Crystal, Symmetry, Case, Functional, Remark, Atomic volume [Å3/atom], experiment
B2 CoHf, -, -, HISS, not the ground state, 16.6, volume 15.84 Å³/atom (diffraction)
tetragonal CaS₄W, I4₁/a, -, r2SCAN+SOC, -, 24.4, -
monoclinic BiSSbSeTe, Cm, -, r2SCAN+D4, -, 29.8, -
triclinic ordered MnAs₂.₅P₁.₅, P1, -, hybrid DFT (HSE06), -, 16.4, -
WMoIrAl, Pmmm, -, PET-OMat-S (machine-learned potential), -, 15.1, -
2H delafossite AlAuO₂, -, -, DFT (r2SCAN), -, 11.1, -
orthorhombic AlCuTi, Imma, -, EAM (force field), -, 15.2, -
triclinic selenium monosulfide, P1, (010) plane strained biaxially by +3%, r2SCAN+rVV10, doubtful: it relaxed to a cell whose proportions differ from the given one's by over 8%, 25.9, -
cubic potassium hexafluorotantalate, Fm-3m, -, DFT (PBEsol), -, 23.4, -
hexagonal AsCV₂, P6₃/mmc, -, DFT (r2SCAN), -, 11.8, -
rhombohedral AsI₆K₂Tl, R3, -, SevenNet-l3i5 (machine-learned potential), -, 48.5, -
trigonal Al₂Ga₂N₃P, P3m1, "ε_[1-100] = +0.8%, uniaxial", DFT (r2SCAN), -, 12.9, -
tetragonal Al₂ZnZr, P4/mmm, -, optB88-vdW, -, 17.0, -
rutile-type iridium dioxide, -, -, SevenNet-0 (machine-learned potential), -, 11.0, volume 10.68 Å³/atom (diffraction)
tetragonal CuI₂K, I-42d, -, DFT (PBEsol), doubtful: it relaxed to a cell whose proportions differ from the given one's by over 8%, 33.7, -
tetragonal AuPtW, P4/nmm, -, MACE-MPA-0 (machine-learned potential), -, 16.5, -
wurtzite mercuric telluride, -, -, DFT (PBEsol), -, 34.5, HgTe (F-43m): volume 33.85 Å³/atom (diffraction)
In5AlP4As2, P3m1, +2.4% biaxial strain in the (0001) plane, PET-MAD-S 1.6 (machine-learned potential), -, 26.6, -
TaVIr2O8, Immm, -0.5% biaxial strain in the (001) plane, DFT (PBEsol), -, 10.6, -
orthorhombic CdHg₂SSe₂, Cmc2₁, -, PET-OMat-S (machine-learned potential), -, 29.2, -
cubic LaSe₄Y₃, Pm-3m, -, DFT (PBEsol), -, 24.2, -
trigonal HfSe₂SnTe₂, P3m1, -, optB88-vdW, -, 30.1, -
orthorhombic BiSb₂Sr₂, Immm, -, MACE-MPA-0 (machine-learned potential), -, 34.3, -
NiAs-type barium monoxide, -, (10-10) plane strained biaxially by -2%, DFT (r2SCAN), -, 20.1, -
PbF4, I41/amd, -, DFT (r2SCAN), -, 13.2, PbF4 (I4/mmm): volume 14.48 Å³/atom (diffraction)
orthorhombic CoP₄Ru₃Y₂, C222, (001) plane strained biaxially by +2%, DFT (PBEsol), -, 15.2, -
Sr2ZnPBi, P21/m, -, DFT (r2SCAN), -, 31.1, -
ScZrTi2Sb2, I4mm, -, DFT (LDA), -, 19.6, -
orthorhombic BaGeSnZn₂, Imm2, -, PET-MAD-S 1.6 (machine-learned potential), -, 23.7, -
Ra2LaMoO6, Fm-3m, -, r2SCAN+SOC, -, 16.4, -
tetragonal Al₂Ti₃W, P4/mmm, -, PET-MAD-S 1.6 (machine-learned potential), -, 16.1, -
TiGe2, P6222, -, DFT (LDA), -, 15.1, TiGe2 (Fddd): volume 15.97 Å³/atom (diffraction)